HfNb3Si4 (Pm) was studied in PBEsol, where its electronic density of states near the Fermi level (within about 0.2 eV) equals 0.507 states/eV per atom.

Within r2SCAN, BaCrSb2 (I4/mmm) is found to have an electronic density of states near the Fermi level (within about 0.2 eV) of 0.670 states/eV per atom and a highest spin moment of any atom of 3.741 μB.

ReSTe (P-6m2) was studied in PBEsol, where its electronic density of states near the Fermi level (within about 0.2 eV) equals 0.811 states/eV per atom, its spin polarization ratio near the Fermi energy equals 8.26 % and its highest spin moment of any atom equals 0.361 μB.

Bi-IV (Cmce) ((001)-plane biaxial strain: +1%, cell clamped out of plane) was studied in optB88-vdW, where its electronic density of states near the Fermi level (within about 0.2 eV) equals 0.523 states/eV per atom.

Ba₂RuVO₆ (P4/mmm) (uniaxial strain ∥ [110]: +1%) was studied in PBE, where its electronic density of states near the Fermi level (within about 0.2 eV) equals 0.340 states/eV per atom, its highest spin moment of any atom equals 0.962 μB, its strain energy equals 0.926 meV/atom and its σ_uniaxial (tensile > 0) equals 2.418 GPa.

Cu₂Te (Cmcm) was studied in r2SCAN, where its electronic density of states near the Fermi level (within about 0.2 eV) equals 0.078 states/eV per atom.

Within PBE, Cs₂AgAsCl₆ (P4/mmm) is found to have an electronic density of states near the Fermi level (within about 0.2 eV) of 0.144 states/eV per atom.

Within PBE, wüstite (FeO) is found to have an electronic density of states near the Fermi level (within about 0.2 eV) of 0.660 states/eV per atom, an average v_F of 3.111 10⁵ m/s, a spin polarization ratio near the Fermi energy of -99.51 % and a highest spin moment of any atom of 3.462 μB. Experiment gives FeO (Fm-3m) an ordered moment of 4.03 μB (for Fe, for the composition Fe₀.₉₉O, at 8 K, by neutron diffraction, on a powder).

Within r2SCAN, ThSb2 (P4/nmm) (-0.75% biaxial strain in the (110) plane) is found to have an electronic density of states near the Fermi level (within about 0.2 eV) of 0.357 states/eV per atom, a strain energy of 1.890 meV/atom and an average in-plane stress (σ_xx + σ_yy)/2 (tensile > 0) of -1.307 GPa.

Within PBEsol, PtHg₃Se₃Te (P4/mmm) (remark: doubtful) is found to have an electronic density of states near the Fermi level (within about 0.2 eV) of 0.497 states/eV per atom.

Within LDA, RhCuAl₄ (P4/mmm) (at 12 gigapascals) is found to have an electronic density of states near the Fermi level (within about 0.2 eV) of 0.423 states/eV per atom.

Within r2SCAN, Ta₂MoN₃ (P-6m2) is found to have an electronic density of states near the Fermi level (within about 0.2 eV) of 0.379 states/eV per atom.

Within PBEsol, Cr₂NF (R-3m) (remark: doubtful) is found to have an electronic density of states near the Fermi level (within about 0.2 eV) of 0.873 states/eV per atom and an average v_F of 2.243 10⁵ m/s.

SrAu₂As₂ (P4/nmm) was studied in BLYP, where its electronic density of states near the Fermi level (within about 0.2 eV) equals 0.359 states/eV per atom.

AuZnP3 (C2/m) was studied in PBE, where its electronic density of states near the Fermi level (within about 0.2 eV) equals 0.229 states/eV per atom.

RuW₇ (Im-3m) (uniaxial strain ∥ [111]: +0.8%) was studied in PBE, where its electronic density of states near the Fermi level (within about 0.2 eV) equals 0.680 states/eV per atom.